{"formula": "NbO", "sg": "Pm-3m", "xc": "r2SCAN", "average volume per atom [Å^3/atom]": 12.5, "measured": "volume 12.44 Å³/atom (diffraction)"}